Simulation summary

Formula  Symmetry  Case  experimental value  Functional  Result
4H-tin disulfide  -  sheet, 1-layer  bulk SnS2 (4-layer polytype, P63mc): band gap 2.22 eV (optical absorption)  GLLB-SC  theoretical band-gap energy 2.80 eV
Ni2Cu3(10-11) surface  #166  slab thickness = 6.4 Å  -  r²SCAN  DOS within ~0.2 eV of E_F 0.929 states/eV per atom
NaKCl2  R-3m  neutral O interstitial, 28-atom cell, from the pure elements  -  GGA-PBE  defect formation enthalpy ΔH_f 1.20 eV
PbHfS3(010) surface  #62  slab thickness = 5.7 Å  -  GGA-PBE  electron affinity 4.03 eV
ordered Sn0.125Ge0.125Si0.75O2  #12  -  -  rigid-ion Morse (force field)  Hill shear modulus 137.7 GPa; Hill Young's modulus E_H 357.2 GPa; ω_max(Γ) of the simulation cell 1005 1/cm; energy of mixing ΔE_mix (reference states: SnSi3O8 and GeSi3O8, both in space group C2/m) 9.211 meV/atom; ν_H 0.297; longitudinal sound speed in the polycrystalline material 9.970 km/s
Sn5SeTe4  R-3m  (11-20) surface, 8.8 Å film  -  GGA-PBEsol  IP 4.48 eV
BiSc3SeTe5  #8  sheet, number of layers: 2  -  DFT-LDA  theoretical smallest valence-to-conduction band gap at the same k-point 0.250 eV
TiWO5(100) surface  #31  slab thickness = 9.5 Å  -  HSE03  theoretical band-gap energy 2.19 eV